{"compound": "MnFePtPd", "space_group": "Cmmm", "system": "on the lattice of MnFePtNi", "method": "AM05", "density of states within about 0.2 eV of the Fermi level [states/eV per atom]": 1.506, "spin polarisation near the Fermi level [%]": 12.34, "largest spin moment on one atom [μB]": 2.708}
{"compound": "Ge₂TiSnO₆", "space_group": "R3m, no. 160", "method": "MACE-MPA-0 (machine-learned potential)", "remark": "without LO-TO splitting", "highest zone-center phonon frequency [cm⁻¹]": 677}
{"compound": "ordered In₀.₅Ga₀.₅Sb", "space_group": "P3m1, no. 156", "method": "MACE-MPA-0 (machine-learned potential)", "formation energy [eV per atom]": -0.13}
{"compound": "LaRhPb3", "space_group": "I4mm", "method": "SevenNet-0 (machine-learned potential)", "remark": "doubtful: it relaxed to a cell whose proportions differ from the given one's by over 8%", "formation energy [eV per atom]": -0.27}
{"compound": "ordered PbSe₀.₂₅Te₀.₇₅", "space_group": "P3m1, no. 156", "method": "GGA-PBE", "calculated smallest direct gap [eV]": 1.017}
{"compound": "ZrRuN2", "space_group": "R-3m", "system": "+2.4% shear strain between [0001] and [1-100]", "method": "HSE06@PBE", "calculated smallest direct gap [eV]": 1.811}
{"compound": "SnSSe", "system": "freestanding sheet", "method": "HSE06@PBE", "remark": "doubtful", "ionization potential [eV]": 6.44}
{"compound": "Al₂B₃N₄P", "space_group": "Imm2, no. 44", "method": "GGA-PBE", "shear modulus (Hill average) [GPa]": 172.3, "Young's modulus (Hill average) [GPa]": 412.7, "Poisson's ratio (Hill average)": 0.198, "Vickers hardness (empirical estimate) [GPa]": 26.02, "longitudinal speed of sound in a polycrystal [km/s]": 11.89}
{"compound": "ordered W₀.₅Mo₀.₅S₂", "system": "freestanding sheet", "method": "GFN1-xTB (tight binding)", "remark": "without LO-TO splitting", "highest zone-center phonon frequency [cm⁻¹]": 433}
{"compound": "ordered SnS₀.₂₅Se₀.₅Te₀.₂₅", "space_group": "Pmmm, no. 47", "method": "GGA-PBEsol", "volume [Å³ per atom]": 26.7}
{"compound": "ordered PbHgSe₀.₅Te₁.₅", "space_group": "Cm, no. 8", "method": "HSE06@PBE", "calculated smallest direct gap [eV]": 1.197}
{"compound": "PdNiSi2", "space_group": "Pmm2", "system": "-0.75% uniaxial strain along [001]", "method": "r²SCAN", "density of states within about 0.4 eV of the Fermi level [states/eV per atom]": 0.258}
{"compound": "ordered InSe₀.₅S₀.₅", "space_group": "R3m, no. 160", "method": "LDA", "hole mass (harmonic mean over directions) [m_e]": 0.129, "shear modulus (Hill average) [GPa]": 16.72, "Young's modulus (Hill average) [GPa]": 42.73, "elastic constant C11 [GPa]": 78.04, "elastic constant C12 [GPa]": 26.24}
{"compound": "Pb₂TiSnO₆", "space_group": "Amm2, no. 38", "method": "r²SCAN", "mean electron effective mass [electron masses]": 0.37}
{"compound": "B3Sb2As", "space_group": "Imm2", "system": "+0.75% biaxial strain in the (001) plane", "method": "MACE-MPA-0 (machine-learned potential)", "energy relative to the unstrained cell [meV/atom]": 0.885, "mean in-plane stress, positive in tension [GPa]": 1.114}
{"compound": "tausonite (SrTiO₃)", "system": "(001) plane strained biaxially by +1.5%", "method": "GGA-PBEsol", "lowest optical phonon at the zone centre (negative if imaginary) [cm⁻¹]": -163.6}
{"compound": "LaY₂AlO₆", "space_group": "P3m1, no. 156", "method": "MACE-MPA-0 (machine-learned potential)", "formation energy [eV per atom]": -3.22}
{"compound": "In₂CS", "space_group": "P3m1, no. 156", "method": "PBE+D3(BJ)", "volume [Å³ per atom]": 21.1}
{"compound": "ordered Ge₀.₂₅Si₀.₇₅", "space_group": "P2/m, no. 10", "system": "uniaxial [100] strain of +1%", "method": "GLLB-SC", "hole mass (harmonic mean over directions) [m_e]": 0.221}
{"compound": "BaEuPbP2", "space_group": "Cmc21", "method": "PBE+U", "volume [Å³ per atom]": 30.8}
{"compound": "4H-Au", "space_group": "P6₃/mmc, no. 194", "system": "initial structure: P63/mmc", "method": "PET-MAD-S 1.6 (machine-learned potential)", "volume [Å³ per atom]": 17.8, "experiment": "Au (Fm-3m): volume 16.88 Å³/atom (293 K, diffraction)"}
{"compound": "CuPt-type In₀.₅Ga₀.₅P", "system": "(10-10) plane strained biaxially by -1.2%", "method": "GFN1-xTB (tight binding)", "lowest optical phonon at the zone centre (negative if imaginary) [cm⁻¹]": 50.23}
{"compound": "LaGdCuO₄", "space_group": "I4mm, no. 107", "system": "(001) plane strained biaxially by -1.5%", "method": "GGA-PBE", "remark": "doubtful", "density of states within about 0.2 eV of the Fermi level [states/eV per atom]": 0.107, "spin polarisation near the Fermi level [%]": 6.50}
{"compound": "RbCuMnS₂", "space_group": "I-4m2, no. 119", "system": "(001) plane strained biaxially by -1.5%", "method": "GGA-PBE", "volume [Å³ per atom]": 21.7}